First-principles data

PBE run on InNaGeS4 (#173), under an applied pressure of 2 GPa finished: lattice parameter along the a axis = 6.298 Å, unit cell dimension c = 11.45 Å, density = 2.861 g/cm3, average nearest-neighbor distance = 2.369 Å, minimum first-shell distance around S = 2.179 Å, longest S bond length in the first coordination shell = 2.445 Å
LDA run on wurtzite InSb (P63mc), +2% biaxial strain in the (0001) plane, other dimensions held finished: strain energy Es = 8.751 meV atom⁻¹, average in-plane stress (σxx + σyy)/2 (tensile > 0) = 2.016 GPa
PET-MAD-S 1.6 (machine-learned potential) run on ordered Mg0.5Zn0.5O (#115) (remark: without LO-TO splitting) finished: ω_max(Γ) = 544 1/cm
HSE06@PBE run on Sr2ZrSnO6 (I4/m), +1.6% uniaxial strain along [001] finished: theoretical lowest direct bandgap = 5.952 eV
PBE run on GeSc2Te4 (#119) finished: ΔEf = -0.81 eV/atom
PBEsol run on barium iron phosphide (BaFe2P2) (#139), under an applied pressure of 10 GPa finished: lattice parameter along the a axis = 3.723 Å, unit cell dimension c = 11.51 Å, density = 6.473 g/cm3, average nearest-neighbor distance = 2.363 Å, minimum first-shell distance around Ba = 3.180 Å, longest Ba bond length in the first coordination shell = 3.971 Å; vs measured: BaFe2P2 (I4/mmm) at ambient pressure: a = 3.84, c = 12.442 Å
SevenNet-l3i5 (machine-learned potential) run on ordered Hf0.5Zr0.5 (#166) finished: lowest zone-center optical phonon frequency (negative if imaginary) = 64.38 1/cm
PBE run on titanium molybdenum nitride (TiMoN2) (#164), under biaxial strain of +1% in the (0001) plane (remark: doubtful) finished: DOS near EF (about ±0.2 eV) = 0.317 states/eV per atom
PBE run on indium lithium oxide (InLi7O4) (#12) finished: direction-averaged hole mass mh (harmonic mean) = 3.365 m₀
PBE run on HfSe2 (hafnium(IV) selenide) (#137) finished: mean atomic volume = 23.9 Å³/atom
PBEsol run on RbFe2Bi2 intermetallic (#139), ferromagnetic (110) planes stacked antiferromagnetically finished: DOS near EF (about ±0.4 eV) = 0.902 states/eV per atom, maximum local spin moment = 2.188 μB, energy difference E − E(FM start) = 184.4 meV per Fe atom
r2SCAN run on hexagonal diamond elemental tin (#194) finished: lowest zone-center optical phonon frequency (negative if imaginary) = 30.87 1/cm
optB86b-vdW run on PbVO3 (P4mm), spins alternating (001) planes finished: maximum local spin moment = 0.917 μB
PBEsol run on AlTaO4 (aluminum orthotantalate) (#65), under an applied pressure of 6 GPa (remark: without LO-TO splitting) finished: ω_max(Γ) = 872 1/cm
PET-MAD-S 1.6 (machine-learned potential) run on Ga7PAs6 (#160), under biaxial strain of -2.4% in the (0001) plane finished: mean atomic volume = 21.6 Å³/atom
MACE-MPA-0 (machine-learned potential) run on silver indium antimonide (AgInSb2) (#187) finished: K0 = 51 GPa
MACE-MPA-0 (machine-learned potential) run on GaB3SbAs3 (Ima2) finished: mean atomic volume = 17.1 Å³/atom
revTPSS run on Pd6AlBBi (#174), uniaxially strained by -2.4% along [0001] finished: DOS near EF (about ±0.2 eV) = 0.315 states/eV per atom
PBEsol run on thiospinel Cr4FeCuS8 (remark: not the ground state) finished: DOS near EF (about ±0.4 eV) = 0.552 states/eV per atom, spin polarisation in the vicinity of the Fermi level = 8.11 %, maximum local spin moment = 2.996 μB; vs measured: ordered moment 3.06 μB (powder, for Fe, neutron diffraction)
rev-vdW-DF2 run on ordered Sn0.25Ge0.75S0.25Se0.75 (#6) finished: lattice parameter along the a axis = 4.433 Å, unit cell dimension b = 3.900 Å, unit cell dimension c = 11.00 Å, density = 5.286 g/cm3, average nearest-neighbor distance = 2.561 Å, β (conventional cell) = 90.12 deg
LDA run on NaBiO3 (sodium metabismuthate) (#161), relaxed from the Cc phase finished: theoretical electronic band gap = 0.57 eV; vs measured: NaBiO3 (R-3): band gap 2.62 eV
PBE run on Sm2Co3C6 (Cmmm) finished: mean atomic volume = 10.4 Å³/atom
r2SCAN run on Ti6CN5 (#12) finished: DOS near EF (about ±0.4 eV) = 0.353 states/eV per atom
LDA run on tin hafnium nitride (SnHf5N8) (#166) (remark: doubtful: it includes the strain energy of another functional's geometry) finished: ΔEf = -1.55 eV/atom